Computed values

Compound, Symmetry, Method, V/N [Å³ per atom], measured
Lu2O3 (lutetium oxide), Fddd, PBE, 15.4, Lu2O3 (I213): volume 14.02 Å³/atom (diffraction)